Simulation summary

## CsMg4PAs2 (#123), external pressure of 3 GPa
r2SCAN+D3(BJ) results
remark: without LO-TO splitting
highest-frequency Γ mode without LO–TO splitting: 345 cm-1

## Pt3P2 (#115), keeping the Rh3P2 lattice
DFT-PBEsol results
product of resistivity and electron mean free path along the c direction: 15.65 10⁻¹⁶ Ω m²

## BaCu3O4 (#65), [001] axis strained uniaxially by +3%
CHGNet 0.3.0 (machine-learned potential) results
atomic volume: 15.6 Å^3/atom
experimental value: unstrained BaCu3O4 (Cmmm): volume = 14.80 Å³/atom (diffraction)

## Cs2HgSiSe4 (#82)
DFT-PBEsol results
shear modulus (VRH average): 7.81 GPa
E_VRH: 21.08 GPa
stiffness matrix element C11: 43.36 GPa
stiffness matrix element C12: 27.87 GPa
stiffness matrix element C13: 15.41 GPa

## Ga3BP4 (#160), [0001] axis strained uniaxially by -2%
DFT (r2SCAN) results
ΔE vs. the undeformed cell: 4.909 meV per atom
axial stress under uniaxial loading (tensile positive): -4.344 GPa

## NbMo2 (#227)
hybrid DFT (HSE06) results
bulk elastic modulus: 246 GPa

## Sb2Al3P5 (#119), external pressure of 3 GPa
DFT-PBEsol results
remark: without LO-TO splitting
highest-frequency Γ mode without LO–TO splitting: 469 cm-1

## Ca2ZnAl (#63)
DFT-PBEsol results
Debye temperature (elastic): 317.5 K

## Mg4HfSiO8 (F-43m)
DFT (r2SCAN) results
frequency of the lowest Γ-point optical mode (negative values denote imaginary frequencies): 152.5 cm-1
isotropic average of the lattice thermal conductivity tensor at 300 K: 8.003 W/(m·K)
isotropic average of the lattice thermal conductivity tensor at 300 K in the absence of isotopic disorder: 8.070 W/(m·K)

## NbV2Si (Ama2)
MS-PBEl results
DOS near E_F (about ±0.2 eV): 1.261 states/eV per atom

## Cd4HgTe5 (R3m)
Stillinger-Weber (force field) results
atomic volume: 33.9 Å^3/atom

## MnPd2 (#71)
DFT-PBEsol results
remark: not the ground state
bulk elastic modulus: 156 GPa

## Pd2In3 (#164), -2.4% (0001) biaxial strain
HSE03 results
atomic volume: 19.7 Å^3/atom

## HgGeS (P3m1), +2.4% biaxial strain in the (0001) plane, other dimensions held
BEEF-vdW results
calculated smallest direct gap: 1.629 eV

## HfRu2Sb (P4/mmm)
DFT (r2SCAN) results
a: 4.371 angstrom
unit cell dimension c: 3.478 angstrom
mass per unit volume: 12.55 g/cm3
mean distance to the closest neighbouring atom: 2.793 angstrom

## MgAlSiN3 (P21)
HSEsol results
calculated band gap E_g: 5.60 eV